Calculated properties

[DFT-PBE] Cu2Sb-type AlMnGe (1 0 0), 7.8 Å thick layer: computed band gap = 0.00 eV [experimental value: bulk AlMnGe (P4/nmm): band gap 0 eV (metallic, no gap)]
[HSE03] KRbBrI (1 1 0) [P4/mmm, #123], 10.6 Å thick layer: computed band gap = 4.78 eV
[GW (G0W0@PBEsol)] KCsH₂F₄ [I422, #97]: computed band gap = 10.31 eV
[MS2] ZrO2, (100) film, about 8 Å thick, with Se for the outermost O: computed band gap = 2.12 eV
[AM05] NbTa₂Ge₆ [C222, #21]: computed band gap = 0.00 eV
[HSE06@PBE] In2TeSe [R3m] (remark: doubtful: the gap is so narrow that the bands may be crossed or inverted): computed band gap = 0.12 eV
[HSE06+D3(BJ)] Si₅CGe₄ [Imm2, #44] (remark: doubtful: the step to a band edge, which was taken from another method's bands, may not hold here): computed band gap = 0.00 eV
[DFT-PBEsol] NiSi, (001) surface slab, t ≈ 9 Å, outermost Ni atoms replaced with Pt: computed band gap = 0.00 eV
[HSE06@PBE] zinc-blende ZnSe [F-43m], (110) surface, 10.0 Å film: computed band gap = 2.76 eV [experimental value: bulk ZnSe (F-43m): band gap 2.58 eV (298 K)]
[r2SCAN+D3(BJ)] AlN [F-43m], (110) surface, 7.8 Å film: computed band gap = 2.81 eV [experimental value: bulk AlN (zinc blende, F-43m): band gap 5.34 eV (indirect)]
[DFT (r2SCAN)] Cu₂Co (1 1 0) [C2/m, #12], 7.1 Å thick layer: computed band gap = 0.00 eV
[HSE06@PBE] LiBO₂ (1 1 0) [I4̄2d, #122], 6.0 Å thick layer: computed band gap = 6.96 eV [experimental value: bulk LiBO2 (P21/c): optical gap 7.56 eV (vacuum-UV transmission cutoff)]
[hybrid DFT (HSE06)] Al₂PAs (112̄0) [P3m1, #156], 7.9 Å thick layer: computed band gap = 2.45 eV
[DFT (r2SCAN)] Cu2Sb-type Mn₂As (0 0 1), 19.0 Å thick layer: computed band gap = 0.00 eV
[HSE06@PBE] CsCl-type CsI [Pm3̄m, #221]: computed band gap = 4.57 eV [experimental value: band gap 6.2 eV]
[DFT-PBEsol] OsS₂ [Pnnm, #58] (remark: doubtful: the gap is so narrow that the bands may be crossed or inverted): computed band gap = 0.10 eV [experimental value: OsS2 (Pa-3): optical gap 2.0 eV (300 K, direct)]
[r2SCAN+rVV10] BN [P6̄m2, #187], freestanding sheet, 3L (remark: doubtful: two programs disagree under rev-vdW-DF2): computed band gap = 5.00 eV [experimental value: BN (P-6m2): optical gap 6.1 eV (film, 1 layer, 10 K, deep-UV reflectance and photoluminescence)]
[DFT-PBEsol] Ga2AlInO6 [R3]: computed band gap = 2.64 eV
[PW91] Cu₂KRbO₄ (0 1 0) [Amm2, #38], 9.4 Å thick layer: computed band gap = 0.26 eV
[r2SCANh] SiO₂ [P6₃22, #182]: computed band gap = 6.89 eV [experimental value: SiO2 (amorphous, fused silica): band gap 9.0 eV (298 K)]
[DFT (r2SCAN)] MoB₂, (112̄0) surface slab, ~11 Å thick: computed band gap = 0.00 eV
[mBJ] Mg₄SiGe₃N₈ [P1, #1]: computed band gap = 4.21 eV
[HSE06@PBE] MgZn2Te3 [P3m1], (11-20) surface, 8.7 Å film: computed band gap = 2.80 eV
[WC] NbSiAs, (100) surface slab, t ≈ 10 Å, outermost As atoms replaced with Sn: computed band gap = 0.00 eV